First-principles data

With r2SCAN meta-GGA, we obtain for AgNO<sub>3</sub> in R3c, rhombohedral (remark: without LO-TO splitting) a top zone-centre optical mode of 1342 cm-1.

With r²SCAN+U, we obtain for Magnéli phase V<sub>6</sub>O<sub>11</sub> (remark: without LO-TO splitting) a top zone-centre optical mode of 757 cm-1.

Calculations on α-PbO2-type ZnF<sub>2</sub> with r2SCAN meta-GGA (remark: without LO-TO splitting) yield a top zone-centre optical mode of 512 cm-1. When ZnF2 (rutile, P42/mnm) is measured, the highest zone-centre phonon is 522 cm⁻¹ (single crystal, B2g, Raman).

Calculations on CaIrO3-type MgSiO<sub>3</sub> with r2SCAN meta-GGA (remark: without LO-TO splitting) yield a top zone-centre optical mode of 828 cm-1. In experiments on MgSiO3 (R-3), the highest zone-centre phonon is 802 cm⁻¹ (powder, 293 K, Raman spectroscopy).

With r2SCAN meta-GGA, we obtain for Ba2SrB6O12 in R-3c (remark: without LO-TO splitting) a top zone-centre optical mode of 1536 cm-1.

With r2SCAN meta-GGA, we obtain for La2MgPtO6 in P21/c (remark: without LO-TO splitting) a top zone-centre optical mode of 675 cm-1.

Calculations on Sc<sub>2</sub>Hf<sub>3</sub>N<sub>4</sub> in P-3m1, trigonal with r2SCAN meta-GGA (remark: without LO-TO splitting) yield a top zone-centre optical mode of 583 cm-1.

With r²SCAN+rVV10, we obtain for AgHg2AlSe4 in I-42m (remark: without LO-TO splitting) a top zone-centre optical mode of 349 cm-1.

Calculations on CsCoCl<sub>3</sub>·2H<sub>2</sub>O in Pcca, orthorhombic with r²SCAN+U (remark: without LO-TO splitting) yield a top zone-centre optical mode of 3545 cm-1.

Calculations on AgGaP<sub>2</sub>S<sub>6</sub> in C2, monoclinic with r²SCAN+rVV10 (remark: without LO-TO splitting) yield a top zone-centre optical mode of 553 cm-1.

Calculations on CuRuTeO<sub>6</sub> in C2/c, monoclinic with PBEsol+U (remark: without LO-TO splitting) yield a top zone-centre optical mode of 675 cm-1.

With r2SCAN meta-GGA, we obtain for LiErS<sub>2</sub> in R-3m, rhombohedral (remark: without LO-TO splitting) a top zone-centre optical mode of 293 cm-1.

With r²SCAN+U, we obtain for MgNiFe4O8 in R3m (remark: without LO-TO splitting) a top zone-centre optical mode of 681 cm-1.

Calculations on Mn4Al11 in P-1 with r2SCAN meta-GGA (remark: without LO-TO splitting) yield a top zone-centre optical mode of 431 cm-1.

Calculations on LaCr(PO4)2 in P-3 with r²SCAN+U (remark: without LO-TO splitting) yield a top zone-centre optical mode of 1107 cm-1.

Calculations on Zr<sub>9</sub>VO<sub>20</sub> in P1, triclinic with r²SCAN+U (remark: without LO-TO splitting) yield a top zone-centre optical mode of 747 cm-1.

Calculations on CoPtO<sub>2</sub> in R-3m, rhombohedral with r²SCAN+U (remark: without LO-TO splitting) yield a top zone-centre optical mode of 745 cm-1. Measurements on CoPtO2 (R-3m) find a highest zone-centre phonon of 728 cm⁻¹ (delafossite, A1g, highest of Raman-active modes only, Raman scattering).

With r²SCAN+rVV10, we obtain for CrGeS<sub>3</sub> in P2<sub>1</sub>/m, monoclinic (remark: without LO-TO splitting) a top zone-centre optical mode of 351 cm-1.

With r²SCAN+U, we obtain for Ti<sub>2</sub>VO<sub>6</sub> in Pnnm, orthorhombic (remark: without LO-TO splitting) a top zone-centre optical mode of 822 cm-1.

Calculations on PdRhO2 in R-3m with r2SCAN meta-GGA (remark: without LO-TO splitting) yield a top zone-centre optical mode of 677 cm-1. In the lab, PdRhO2 (R-3m) shows a highest zone-centre phonon of 664 cm⁻¹ (delafossite, A1g, highest of Raman-active modes only, Raman scattering).

Calculations on Ga<sub>2</sub>V<sub>4</sub>O<sub>9</sub> in C2/c, monoclinic with r²SCAN+U (remark: without LO-TO splitting) yield a top zone-centre optical mode of 688 cm-1.

Calculations on Mg6GeO8 in Fm-3m with r2SCAN meta-GGA (remark: without LO-TO splitting) yield a top zone-centre optical mode of 630 cm-1.

Calculations on tetragonal TlSe with r²SCAN+rVV10 (remark: without LO-TO splitting) yield a top zone-centre optical mode of 197 cm-1.

With r2SCAN meta-GGA, we obtain for CaCu6O8 in Fm-3m (remark: without LO-TO splitting) a top zone-centre optical mode of 578 cm-1.